Computed values

HfAg5 in P4/mmm, No. 123, (001) in-plane biaxial strain of -1% by r²SCAN+SOC => volume 17.8 Å³/atom
CdSnZn2Te4 in C2/m by DFT-r2SCAN => volume 26.5 Å³/atom
Ag2CuSn in P4/mmm by DFT-r2SCAN => volume 17.3 Å³/atom
PbSi5C6 in C222, No. 21 by PET-OMAD-S (machine-learned potential) => volume 11.4 Å³/atom
ordered Mg0.5Cd0.5Te in R3m, No. 160 by DFT-PBEsol => volume 33.8 Å³/atom
AuCu2 in Immm, No. 71 by DFT-PBEsol => volume 13.3 Å³/atom
HfTaMo2 in P4/mmm, No. 123 by HISS+SOC => volume 17.3 Å³/atom
ZrNb2Mo in Cmmm, No. 65 by DFT-PBEsol => volume 17.9 Å³/atom
TiVSeTe3 in P3m1, No. 156 by DFT (LDA) => volume 22.9 Å³/atom
Cs3Rb2CuSb2 in R-3m, No. 166 by DFT-r2SCAN => volume 42.3 Å³/atom
Mg2CuAlSe4 in I-42m, No. 121, (100) in-plane biaxial strain of +3% by DFT-HSE06 => volume 24.6 Å³/atom
ordered Sc0.5Ga0.5N in R-3m, No. 166, +2.4% uniaxial strain parallel to [11-20] by SCAN+rVV10 => volume 10.5 Å³/atom
HfWSi in P4/nmm, No. 129 by r²SCAN-L => volume 16.9 Å³/atom
HfNb2Mo3 in Cmmm, No. 65 by mBEEF => volume 16.7 Å³/atom
KAsTe2 in R3m, No. 160 by PET-MAD-S 1.6+D3(BJ) (machine-learned potential) => volume 31.5 Å³/atom
MgZn2Te3 in Cmc21, No. 36 by PET-OMat-S (machine-learned potential) => volume 31.2 Å³/atom
TiNBr in R-3m, No. 166 by r²SCAN+rVV10 => volume 16.2 Å³/atom; vs expt.: TiNBr (Pmmn): volume = 18.26 Å³/atom (diffraction)
SrPdAuSi2 in I-4m2, No. 119, +1.2% uniaxial strain parallel to [110] by DFT-PBEsol => volume 18.7 Å³/atom
NaLiMgSe2 in P3m1 by DFT-PBEsol => volume 22.1 Å³/atom
ordered Sn0.125Si0.375Ge0.5 in P3m1, No. 156 by DFT (LDA) => volume 22.5 Å³/atom
Mg2CdN2 in I4/mmm by r²SCAN-L => volume 12.8 Å³/atom
Y10BC in C2/m, No. 12 by SevenNet-l3i5 (machine-learned potential) => volume 27.9 Å³/atom
ordered AlAs0.5Sb0.5 in P3m1, No. 156, under 1 GPa pressure by DFT-PBEsol => volume 25.5 Å³/atom
Rh3NiAl4 in P4/mmm by MACE-MPA-0 (machine-learned potential) => volume 13.2 Å³/atom